In experiments on unstrained Te (hexagonal, P3121), the band gap is 0.33 eV.
Q: What does DFT (LDA) give for trigonal Te (+3% biaxial strain in the (0001) plane, other dimensions held) (remark: doubtful: the gap is so narrow that the bands may be crossed or inverted)?
A: The computed band gap is 0.0 eV.

Q: What does DFT-PBE give for Sr₂HfRuO₆ in No. 124?
A: The formation energy is -2.6 eV per atom.

Task: estimate the PBE+D3(BJ) result for WMo₂VSe₈ in No. 187 (+1.5% biaxial strain in the (0001) plane).
Answer: density of states within about 0.4 eV of the Fermi level 0.164 states/eV per atom, spin polarisation near the Fermi level -25.74 % and largest spin moment on one atom 0.820 μB

Q: What does DFT-PBE give for Co3Ag in P-6m2 (on the lattice of Co3Pd)?
A: The computed band gap is 0.0 eV.

Q: What does r²SCAN+SOC give for Nb6BC3 in Amm2 (remark: doubtful: it includes the strain energy of another functional's geometry)?
A: The formation energy is -0.4 eV per atom.

Measurements on PbPdO2 (Imma) find a volume of 15.05 Å³/atom (diffraction).
Task: estimate the DFT (LDA) result for PbPdO₂ in No. 74.
Answer: volume 15 Å³ per atom

Q: What does PBE+D3(BJ) give for NbSSe in No. 164 (on the lattice of MoSSe)?
A: The density of states within about 0.2 eV of the Fermi level is 0.835 states/eV per atom, the shear modulus (Hill average) is 27.75 GPa, the Young's modulus (Hill average) is 71.39 GPa, the elastic constant C11 is 198.6 GPa, the elastic constant C12 is 69.27 GPa and the elastic constant C13 is 14.55 GPa.

Task: estimate the PBE+D3(BJ) result for Ta₂HfMoSe₈ in No. 156.
Answer: formation energy -0.8 eV per atom

Q: What does PBE+D3 give for KAu₂BN₂ in No. 139?
A: The density of states within about 0.2 eV of the Fermi level is 0.364 states/eV per atom.

Task: estimate the rev-vdW-DF2 result for CdCl2-type NiI₂ in No. 166 (remark: not the ground state).
Answer: lowest optical phonon at the zone centre (negative if imaginary) 72.63 cm⁻¹

Task: estimate the DFT-PBEsol result for Cu3Au-type TiZn₃.
Answer: density of states within about 0.2 eV of the Fermi level 0.779 states/eV per atom, mean Fermi velocity 3.663 10⁵ m/s, shear modulus (Hill average) 49.36 GPa, Young's modulus (Hill average) 129.4 GPa, elastic constant C11 142.5 GPa and elastic constant C12 99.47 GPa

Q: What does PET-MAD-S 1.6 (machine-learned potential) give for Pb3Si5 in P3m1?
A: The elastic constant C44 is 6.94 GPa.

Q: What does MACE-MPA-0 (machine-learned potential) give for HgTiPt₂ in No. 225?
A: The elastic constant C11 is 108.0 GPa, the elastic constant C12 is 186.3 GPa and the elastic constant C44 is 22.93 GPa.

When TiC (Fm-3m) is measured, the volume is 10.13 Å³/atom (diffraction).
Task: estimate the DFT-PBEsol result for rock-salt TiC in No. 225.
Answer: volume 10 Å³ per atom

Q: What does DFT-r2SCAN give for RhAl₂ in No. 225 (on the lattice of PtAl2)?
A: The density of states within about 0.2 eV of the Fermi level is 0.469 states/eV per atom and the mean Fermi velocity is 8.292 10⁵ m/s.

Task: estimate the DFT-PBE result for CuFeC₂O₆ in No. 148 (-2.25% biaxial strain in the (0001) plane).
Answer: computed band gap 0.0 eV